Calculated properties

- calcium lanthanum tantalum oxide Ca₂LaTaO₆ (space group C2/m): SevenNet-0 (machine-learned potential) atomic volume 14.6 Å3/atom
- hafnium niobium phosphide HfNbP₂ (space group R3m): optPBE-vdW atomic volume 17.3 Å3/atom
- CaAl₂SiSn (space group P3m1): DFT-PBEsol atomic volume 23.0 Å3/atom
- HfNb2S6 (space group P-31m): DFT (LDA) atomic volume 18.5 Å3/atom
- Hg₂OS (space group Cm): r2SCAN+D3(BJ)-ATM atomic volume 20.3 Å3/atom
- intermetallic FePdPt₂ (space group P4/mmm), +0.75% uniaxial strain along [110]: EAM (force field) atomic volume 13.9 Å3/atom
- A15 Nb₃Sn, +1% uniaxial strain along [111]: DFT-r2SCAN atomic volume 18.7 Å3/atom; vs observed: unstrained Nb3Sn (Pm-3n): volume 18.33 Å³/atom (diffraction)
- intermetallic Mg₃Ca (space group P6₃/mmc): vdW-DF-cx atomic volume 26.6 Å3/atom
- Ba₂MgInZn₂Ga₄ (space group C222): CHGNet 0.3.0 (machine-learned potential) atomic volume 24.6 Å3/atom
- Li₃Sc₃Ag₃Al₂Ga (space group Imm2), -1% biaxial strain in the (001) plane: DFT-PBEsol atomic volume 16.2 Å3/atom
- strontium sulfide SrS₂ (space group I4/mcm): DFT-r2SCAN atomic volume 24.1 Å3/atom
- Ba₄SbP (space group Cmcm): DFT-r2SCAN atomic volume 39.9 Å3/atom
- TlMgInI2Br4 (space group C2): DFT-HSE06 atomic volume 37.1 Å3/atom
- Ti4Ni4In2BiSb (space group I-4), -1.5% biaxial strain in the (001) plane: HSEsol atomic volume 16.5 Å3/atom
- Ba₂PbSiSe₆ (space group C2): PET-MAD-S 1.6 (machine-learned potential) atomic volume 31.9 Å3/atom
- HgZn₃SeTe₃ (space group R3m): DFT-HSE06 atomic volume 29.0 Å3/atom
- mercury zinc sulfide HgZn₃S₄ (space group Cm): WC atomic volume 20.5 Å3/atom
- sodium lead zinc fluoride Na₂PbZnF₆ (space group Fm-3m): DFT (LDA) atomic volume 15.7 Å3/atom
- CsAuC2 (space group P42/mmc): DFT-r2SCAN atomic volume 29.8 Å3/atom
- Ga2CS (space group I-42d), -2.4% biaxial strain in the (100) plane: DFT (LDA) atomic volume 15.3 Å3/atom
- stannite Cu2CdSnSe4 (space group I-42m): DFT-HSE06 atomic volume 24.9 Å3/atom; vs observed: volume 24.26 Å³/atom (diffraction)
- hafnium chromium nitride Hf₂CrN₃ (space group Immm), -1.5% biaxial strain in the (001) plane: DFT-r2SCAN atomic volume 10.7 Å3/atom
- Li2GeMoN4 (space group I-4), -1% biaxial strain in the (001) plane: DFT-PBEsol atomic volume 11.6 Å3/atom
- RbAuC2 (space group P4/mmm): DFT-r2SCAN atomic volume 26.2 Å3/atom